DFT results

CoSn4 (I4_1/acd)
functional: DFT (PBEsol)
average volume per atom: 21.7 Å^3/atom

HgAlGaTe2Se2 (P1)
functional: DFT (r2SCAN)
average volume per atom: 29.6 Å^3/atom

Cu2HgSiS2Te2 (Fmm2)
functional: DFT (r2SCAN)
average volume per atom: 23.6 Å^3/atom

KVCl6 (F-43m)
functional: DFT (PBEsol)
average volume per atom: 27.6 Å^3/atom

VTa2C2 (Immm)
functional: PET-OMat-S (machine-learned potential)
average volume per atom: 12.2 Å^3/atom

Ni3Si4 (R-3m)
functional: MACE-MPA-0 (machine-learned potential)
average volume per atom: 13.2 Å^3/atom

double perovskite Cs2NaLaCl6
functional: PBEsol+D3(BJ)
average volume per atom: 30.9 Å^3/atom

Cs2NiCl5 (I4mm)
functional: DFT (PBEsol)
average volume per atom: 31.6 Å^3/atom

Cd2HgSeTe2 (Cm)
functional: DFT (r2SCAN)
average volume per atom: 33.1 Å^3/atom

Ag2SiTe3 (Cmc2_1)
functional: DFT (r2SCAN)
average volume per atom: 30.4 Å^3/atom

Na4TlI5 (Immm)
functional: r2SCAN+rVV10
average volume per atom: 34.9 Å^3/atom

Co2Ge3Si (Aem2)
functional: DFT (PBEsol)
average volume per atom: 13.6 Å^3/atom

TaMoN (P4/nmm)
functional: DFT (PBEsol)
average volume per atom: 12.2 Å^3/atom
experiment: volume 12.34 Å³/atom (diffraction)

antifluorite Be2C
functional: SG4
average volume per atom: 6.7 Å^3/atom
experiment: volume 6.77 Å³/atom (diffraction)

TiRuIr2O8 (Imm2)
functional: DFT (PBEsol)
average volume per atom: 10.5 Å^3/atom

PdAu5 (P2/m)
functional: PET-MAD-S 1.6 (machine-learned potential)
average volume per atom: 17.3 Å^3/atom